Within DFT (r2SCAN), Cs2WO4 [Fd-3m] is found to have a volume of 22.6 Å³/atom.
Ca7Ni2Si [P-6m2] was studied in DFT (r2SCAN), where its volume equals 32.9 Å³/atom.
zavaritskite (BiOF) [P4/nmm] was studied in r2SCAN+rVV10, where its volume equals 14.3 Å³/atom. Experimentally, it has a volume of 14.66 Å³/atom (diffraction).
Within DFT (r2SCAN), MgPdSn [P63mc] is found to have a volume of 19.6 Å³/atom.